DFT results

Ba2Pd2TeSe (C2/m); GAM; V/N: 30 Å³ per atom
Sr2Bi2O2Te3 (C2/m); HISS; V/N: 28 Å³ per atom
monoclinic Sb2SSeTe (P21/m), +1% isotropic strain within the (010) plane; r2SCAN+D3(BJ); V/N: 29 Å³ per atom
tetragonal CaB2C2 (I4/mcm); r2SCAN; V/N: 11 Å³ per atom
orthorhombic ordered Ta1.5Nb2.5Au (Amm2), pressure: 8 GPa; PET-MAD-S 1.6 (machine-learned potential); V/N: 17 Å³ per atom
LiNbO3-type MgTiO3 (R3c); rSCAN; V/N: 10 Å³ per atom [measured: MgTiO3 (R-3): volume 10.26 Å³/atom (diffraction)]
monoclinic ordered Ba0.5Ca0.5N6 (Pm); r2SCAN+SOC; V/N: 15 Å³ per atom
orthorhombic ordered Ge0.5Si0.5O2 (Cmmm), +2% isotropic strain within the (001) plane; PET-MAD-S 1.6 (machine-learned potential); V/N: 9 Å³ per atom
InTe (R-3m); r2SCAN+D4; V/N: 36 Å³ per atom [measured: InTe (Fm-3m): volume 29.22 Å³/atom (diffraction)]
rhombohedral ordered In0.5Ga2.5BSb4 (R3m), under uniaxial strain of -2% in the [11-20] direction; HISS; V/N: 26 Å³ per atom
rhombohedral SiSTe (R-3m), +0.75% isotropic strain within the (0001) plane; rVV10; V/N: 24 Å³ per atom
tetragonal Ge5Si (I-4m2); Tersoff (force field); V/N: 22 Å³ per atom